cubic SnOS (space group P2₁3); GGA-PBEsol; volume: 15.6 Å³ per atom
ZnZrO3 (space group C2/m); PW91; volume: 13.7 Å³ per atom
orthorhombic SnGe (space group Iba2); r²SCAN; volume: 26.3 Å³ per atom
triclinic As₂S₃ (space group P-1); PET-OMAD-S+D3(BJ) (machine-learned potential); volume: 21.3 Å³ per atom [lab value: volume = 24.42 Å³/atom (diffraction)]
orthorhombic InBAsP (space group I2₁2₁2₁); GGA-PBE; volume: 19.4 Å³ per atom
TaNbCN (space group R3m); GGA-PBEsol; volume: 10.8 Å³ per atom
orthorhombic GaAlIn₂Sc₄N₈ (space group Fmm2); r²SCAN; volume: 11.2 Å³ per atom
trigonal Al₃N₂As (space group P3m1); PET-OMAD-S (machine-learned potential); volume: 13.8 Å³ per atom
monoclinic Ta₃NbO₈ (space group P2/m); GGA-PBE; volume: 12.0 Å³ per atom
niccolite (NiAs); GGA-PBE; volume: 14.5 Å³ per atom [lab value: volume = 14.07 Å³/atom (diffraction)]
AlN (space group F-43m); GGA-PBE; volume: 10.7 Å³ per atom [lab value: AlN (P63mc): volume = 10.43 Å³/atom (diffraction)]
TiSe (space group P63/mmc); GGA-PBEsol; volume: 16.5 Å³ per atom [lab value: volume = 17.06 Å³/atom (diffraction)]
B2 AlCo; LDA; volume: 11.0 Å³ per atom
monoclinic HfGe₂SiO₈ (space group Pm); GGA-PBEsol; volume: 9.8 Å³ per atom
HfZrSe3Te (space group Pm); PBE+D3(BJ); volume: 25.6 Å³ per atom
orthorhombic TiHfO₄ (space group Cmmm); GGA-PBEsol; volume: 11.3 Å³ per atom
monoclinic MoWS₄ (space group Cm); LDA; volume: 16.9 Å³ per atom
orthorhombic AlGaN₂ (space group Pmn2₁); PET-OMAD-S (machine-learned potential); volume: 10.9 Å³ per atom
monoclinic TiHf₃CN₃ (space group Cm); PET-MAD-S 1.6 (machine-learned potential); volume: 11.3 Å³ per atom
monoclinic SnPb₂STe₂ (space group Cm); PET-OMat-S (machine-learned potential); volume: 32.4 Å³ per atom
monoclinic Ag₄Mg₂SiGeTe₈ (space group C2); GGA-PBEsol; volume: 30.6 Å³ per atom
MoFe2B4 (space group Immm); GGA-PBEsol; volume: 8.1 Å³ per atom [lab value: volume = 8.47 Å³/atom (diffraction)]
SrPb2MgNb2O9 (space group P-3m1); GGA-PBE; volume: 13.4 Å³ per atom
orthorhombic CuMgP (space group Pnma); PET-OMat-S (machine-learned potential); volume: 14.9 Å³ per atom
monoclinic BiK₆SbS₈ (space group Cm); PBE+D3 (remark: doubtful); volume: 29.2 Å³ per atom
HfZrO4 (space group I41/a); SevenNet-0 (machine-learned potential); volume: 11.5 Å³ per atom
trigonal Ge₃SSeTe (space group P3m1); LDA; volume: 21.7 Å³ per atom
monoclinic W₆Ti (space group C2/m); EAM (force field); volume: 16.1 Å³ per atom
tetragonal Ga₃AlEu (space group I4mm); PET-OMat-S (machine-learned potential); volume: 21.1 Å³ per atom
Heusler FeCo2In (space group Fm-3m); PET-OMat-S (machine-learned potential); volume: 13.3 Å³ per atom [lab value: volume = 11.67 Å³/atom (diffraction)]
tetragonal NbP (space group I4₁md); GGA-PBE; volume: 16.0 Å³ per atom
monoclinic Ti₂Nb₃HfC₆ (space group C2/m); GGA-PBEsol; volume: 10.9 Å³ per atom